| compound | space group | case | theory | remark | result | observed |
|---|---|---|---|---|---|---|
| Mo2Cu | I4/mmm | - | PET-MAD-S 1.6 (machine-learned potential) | - | minimum optical phonon frequency ω_min at the Γ point (imaginary modes negative) 172.2 cm⁻¹ | - |
| Y2SbSe | C2/m | - | HSE06 | - | density of states N(E) averaged over approximately E_F ± 0.4 eV 0.329 states/eV per atom | - |
| Sr2MnO3 | Immm | - | rigid-ion Morse (force field) | doubtful: it relaxed to a cell whose proportions differ from the given one's by over 8% | average volume per atom 16 Å³ per atom | - |
| strontium scandate (SrSc2O4) | C2/m | - | rVV10 | - | minimum optical phonon frequency ω_min at the Γ point (imaginary modes negative) 45.08 cm⁻¹ | - |
| Sn3CGe2 | I-4m2 | - | HSE12s | - | average volume per atom 24 Å³ per atom | - |
| SrZn3Si | I4mm | - | PBEsol | - | formation energy per atom -0.3 eV atom⁻¹ | - |
| Zr2TaSiC4 | P3m1 | - | HSE06 | - | incompressibility 173 GPa | - |
| Sn3SSe5 | R3 | - | LDA | - | average volume per atom 24 Å³ per atom | - |
| Cs5AuO2Se | P4/mmm | - | LDA | - | formation energy per atom -1.2 eV atom⁻¹ | - |
| Ta2Zr2CN | P3m1 | - | PBEsol | - | incompressibility 202 GPa | - |
| zinc telluride (ZnTe) | - | [001]–[110] shear strain: +3% | PBEsol on HSE06 bands+SOC | - | directionally averaged electron mobility at 300 K 1235 cm²/(V s); orientation-averaged mobility of holes at 300 K 215.3 cm²/(V s) | unstrained ZnTe (F-43m): electron mobility = 340 cm²/(V s) (298 K), hole mobility = 100 cm²/(V s) (298 K) |
| W2IrRh | Cmmm | - | WC | - | density of states N(E) averaged over approximately E_F ± 0.2 eV 0.493 states/eV per atom; average v_F 6.649 10⁵ m/s | - |
| CuAu-type copper indium diselenide | - | - | HSE06 | - | theoretical VBM–CBM gap 0.7 eV | CuInSe2 (I-42d): band gap = 1.06 eV |
| cadmium orthosilicate (Cd2SiO4) | I-42d | - | r2SCAN | - | formation energy per atom -2.1 eV atom⁻¹ | - |
| Zn2VN3 | Cmc21 | - | PBEsol | - | minimum optical phonon frequency ω_min at the Γ point (imaginary modes negative) 107.5 cm⁻¹; direction-averaged lattice contribution to the thermal conductivity at 300 K 24.22 W/(m·K); mean phonon thermal conductivity κ_ph at 300 K, excluding phonon-isotope scattering 25.16 W/(m·K) | - |
| IrCuZnSn | I-4m2 | - | LDA | - | average volume per atom 14 Å³ per atom | - |
| CrMo2Pd6Zn3 | Cmmm | - | vdW-DF | not the ground state | density of states N(E) averaged over approximately E_F ± 0.4 eV 0.578 states/eV per atom; spin polarization P close to the Fermi level 27.43 %; maximum local spin moment 3.144 Bohr magnetons | - |
| In2Al2P3As | Pmm2 | - | PBEsol | - | formation energy per atom -0.4 eV atom⁻¹ | - |
| HgCd4Se2Te3 | R3m | on the lattice of HgZn4Se2Te3 | mBEEF | - | theoretical E_g^dir 0.595 eV | - |
| ZrFeIrIn | F-43m | constrained to the TiFeIrIn lattice | SOGGA | - | density of states N(E) averaged over approximately E_F ± 0.2 eV 0.183 states/eV per atom; average v_F 2.759 10⁵ m/s; maximum local spin moment 0.000 Bohr magnetons | - |
| NbBrCl | P3m1 | constrained to the VBrCl lattice | HSE06+D3(BJ) | doubtful: a missing or small moment may come from starting with too little spin, or none | density of states N(E) averaged over approximately E_F ± 0.2 eV 0.554 states/eV per atom; average v_F 5.289 10⁵ m/s | - |
| MgCd3SeTe3 | R3m | - | PET-MAD-S 1.6 (machine-learned potential) | - | minimum optical phonon frequency ω_min at the Γ point (imaginary modes negative) 23.16 cm⁻¹ | - |
| CrAl4 | Im-3m | - | HISS | - | theoretical VBM–CBM gap 0.2 eV | - |
| LaAu2Pt3 | Cmmm | - | HSE06 | - | density of states N(E) averaged over approximately E_F ± 0.2 eV 0.377 states/eV per atom | - |